Ni3Co3FeMn (space group P4mm) | MACE-MPA-0 (machine-learned potential) | cell volume per atom 11.3 Å³/atom
C6Cl2N2S4 (space group P21/c), (001) in-plane biaxial strain of +1.2% | r²SCAN+D4 (remark: doubtful) | directionally averaged hole effective mass (harmonic mean) 3.434 m₀
hexagonal Na2CO3, (0001) in-plane biaxial strain of -0.5% | PET-OMat-S (machine-learned potential) | cell volume per atom 12.7 Å³/atom; vs expt.: unstrained Na2CO3 (C2/m): volume 11.52 Å³/atom (diffraction)
Ti8Fe2InGa5 (space group I4/mmm) | PBEsol | E_form -0.43 eV/atom